DFT results

1. zinc-blende GaN in F-43m: PBE a 4.549 Å [lab value: a = 4.49 Å (zincblende)]
2. MnTiP2 (manganese titanium phosphide) in P-3m1, P-site Se, 12.5% Se-doped: PBE a 3.422 Å, unit cell dimension c 5.810 Å, mean dopant–neighbour distance over the 6 closest atoms 2.548 Å, relative change in volume per atom 2.178 %
3. Ga3AsSb2 in P3m1, Sb-site Sn (site 1 of 2), in-plane biaxial strain of +3%, (0001) orientation (pseudocubic {111}), 1-in-8 substitution: LDA a 4.308 Å, unit cell dimension c 10.13 Å, mean dopant–neighbour distance over the 4 closest atoms 2.600 Å, relative change in volume per atom 0.293 %
4. Rh-Pt compound RhPt2 in P-3m1, +1.5% biaxial strain in the (0001) plane ({111} of the parent cubic lattice): PBE a 2.819 Å, unit cell dimension c 6.687 Å
5. TiS3 (titanium sulfide), 2D slab: r2SCAN a 3.416 Å, unit-cell edge length b 5.038 Å, average nearest-neighbor distance 2.245 Å, thickness between the outermost atoms 5.664 Å, mean interatomic distance between titanium and its 8 nearest neighbouring atoms 2.528 Å
6. Ti4CN3 in R-3m: r2SCAN a 3.013 Å, unit cell dimension c 29.56 Å, crystallographic density Dx 5.262 g/cc, average nearest-neighbor distance 2.123 Å, minimum distance between any two atoms 2.120 Å
7. Pt3Te5Se in R3: PBE a 6.995 Å, unit cell dimension c 16.11 Å
8. Se in P3121, Si substitutional, 1 in every 27 substituted: PBE+D3(BJ) a 4.022 Å, unit cell dimension c 5.054 Å, mean dopant–neighbour distance over the 2 closest atoms 2.424 Å, relative change in volume per atom -3.380 %
9. antifluorite Ir2P, Ir-site Au, 1 in every 16 substituted: PBE a 5.609 Å, mean dopant–neighbour distance over the 4 closest atoms 2.532 Å, relative change in volume per atom 1.022 %
10. Ag3Cu3N2 (silver copper nitride) in P-4m2, Ag-site Mg (site 2 of 2), 1 in every 12 substituted: PBE a 4.113 Å, unit cell dimension c 8.089 Å, mean dopant–neighbour distance over the 2 closest atoms 2.050 Å, relative change in volume per atom 0.093 %
11. Pt-Au-Sn compound PtAuSn8, thin (010)-oriented layer, thickness t ≈ 12 Å (ordered-cell indices): PBE a 6.565 Å, unit-cell edge length b 6.636 Å, average nearest-neighbor distance 2.816 Å, thickness between the outermost atoms 8.701 Å
12. MgZn2Se3 (magnesium zinc selenide) in Imm2: r2SCAN a 4.064 Å, unit-cell edge length b 12.21 Å, unit cell dimension c 5.769 Å, crystallographic density Dx 4.547 g/cc, average nearest-neighbor distance 2.471 Å, minimum distance between any two atoms 2.455 Å
13. luzonite AlGa3As4 in P-43m: r2SCAN a 5.670 Å
14. Cs2SrV4O12 (cesium strontium vanadium oxide) in P4/mmm: PBE a 8.018 Å, unit cell dimension c 5.671 Å [lab value: a = 7.916, c = 5.58 Å (diffraction)]
15. Sn4S7Se in Pm, P substituting for S (site 5 of 5), 14.3% P: PBE+D3(BJ) a 5.335 Å, unit-cell edge length b 7.523 Å, unit cell dimension c 6.499 Å, mean dopant–neighbour distance over the 3 closest atoms 2.607 Å, relative change in volume per atom -5.184 %
16. In3GaAs4 (indium gallium arsenide) in R3m, Ga-site Pb, 1 in every 4 substituted: PBE a 4.348 Å, unit cell dimension c 42.40 Å, mean dopant–neighbour distance over the 4 closest atoms 2.813 Å, relative change in volume per atom 2.573 %
17. AgInTe2 in R3m, Cu substituting for Ag, 1 in 7: PBE a 4.631 Å, unit cell dimension c 22.34 Å, mean dopant–neighbour distance over the 4 closest atoms 2.606 Å, relative change in volume per atom -1.827 %
18. Ta-Nb-Al compound TaNbAl6 in C2/m, Al-site Sn (site 3 of 7), 8.33% Sn-doped: PBEsol a 14.43 Å, unit-cell edge length b 3.861 Å, unit cell dimension c 9.421 Å, mean dopant–neighbour distance over the 12 closest atoms 2.901 Å, relative change in volume per atom 2.607 %
19. InTe (indium telluride), 2D slab: PBE a 4.383 Å, thickness between the outermost atoms 5.594 Å
20. W3MoSe5Te3 in P3m1: rev-vdW-DF2 a 3.388 Å, unit cell dimension c 26.91 Å
21. SrTiO3 (strontium titanium oxide) in P63/mmc: PBEsol a 5.549 Å, unit cell dimension c 13.69 Å
22. Ge3Si3N8 in Pm, N-site O (site 4 of 8), 6.25% O-doped: PBEsol a 7.876 Å, unit-cell edge length b 2.988 Å, unit cell dimension c 8.019 Å, mean dopant–neighbour distance over the 3 closest atoms 1.889 Å, relative change in volume per atom 1.974 %
23. CsCl-type MnRh: LDA a 2.954 Å, crystallographic density Dx 10.17 g/cc, average nearest-neighbor distance 2.558 Å, minimum distance between any two atoms 2.558 Å [lab value: a = 3.051 Å (β (CsCl type), quenched from 900/550 °C)]
24. Mg-Sc compound Mg2Sc in P63/mmc, Mg-site Cd, 1 in every 16 substituted: r2SCAN a 3.241 Å, unit cell dimension c 15.52 Å, mean dopant–neighbour distance over the 12 closest atoms 3.198 Å, relative change in volume per atom -0.644 %